Ag2MnS4Sn in I-42m by r²SCAN+rVV10 => calculated largest gap near EF 0.474 eV, calculated ε(lowest unoccupied) − ε(highest occupied) 0.474 eV; vs lab value: Ag2MnS4Sn (monoclinic): band gap = 2.0 eV
Ag2GeS3 in Cmc21, Ga substituting for Ge, 1 in 6 by hybrid DFT (HSE06) (remark: doubtful: a missing or small moment may come from starting with too little spin, or none) => calculated largest gap near EF 1.634 eV, calculated ε(lowest unoccupied) − ε(highest occupied) 0.000 eV; vs lab value: undoped Ag2GeS3 (Cmc21): band gap = 2.04 eV (powder, UV-vis diffuse reflectance)
stannite-type CdCu2GeTe4, Au_Cu, 25% Au doping by hybrid DFT (HSE06) (remark: doubtful) => calculated largest gap near EF 0.462 eV
GaIn6N7 in Imm2, O_i^×, 28-atom supercell by B3LYP => calculated largest gap near EF 1.093 eV, calculated ε(lowest unoccupied) − ε(highest occupied) 1.093 eV
scheelite-type calcium selenate by HSE06@PBE => calculated largest gap near EF 5.653 eV, calculated ε(lowest unoccupied) − ε(highest occupied) 5.653 eV
Cl6GeLi2Pb in R3, Ga_Ge, substituted fraction x = 1/4 by DFT (r2SCAN) => calculated largest gap near EF 1.654 eV, calculated ε(lowest unoccupied) − ε(highest occupied) 1.184 eV
Cs3FeBr5 in I4/mcm, Cl substituting for Br (next to 1 Fe), 1 in 20 by hybrid DFT (HSE06) => calculated largest gap near EF 3.421 eV, calculated ε(lowest unoccupied) − ε(highest occupied) 3.421 eV, cell spin magnetic moment 16 μ_B, maximum site-projected spin moment 3.617 μ_B
zinc orthosilicate-I, Al_Zn (site 1 of 2), substituted fraction x = 1/12 by hybrid DFT (HSE06) => calculated largest gap near EF 4.584 eV, calculated ε(lowest unoccupied) − ε(highest occupied) 0.000 eV; vs lab value: undoped Zn2SiO4 (willemite, R-3): band gap = 5.4 eV